Ti6PdAg (space group Pm-3, no. 200) | EAM (force field) | volume: 17.9 Å³ per atom
ordered Ga0.875Al0.125 (space group Fm-3m, no. 225) | LDA | volume: 16.9 Å³ per atom
L12 TaRh3 (space group Pm-3m, no. 221) | HSE06 | volume: 14.2 Å³ per atom [measured: volume = 14.38 Å³/atom (diffraction)]
Heusler Fe2GaV | PET-MAD-S 1.6 (machine-learned potential) | volume: 11.4 Å³ per atom
Sc2RuMg (space group P4/mmm, no. 123), P = 1.5 GPa | r2SCAN | volume: 19.8 Å³ per atom
Mg2Zn3SSe4 (space group R3m, no. 160), (10-10) biaxial strain, ε = -1.6% | HSE06 | volume: 23.3 Å³ per atom
PbZn3Se4 (space group P-43m, no. 215) | optB88-vdW | volume: 27.7 Å³ per atom
SrCuZnGa2 (space group I-4m2, no. 119) | GAM | volume: 21.2 Å³ per atom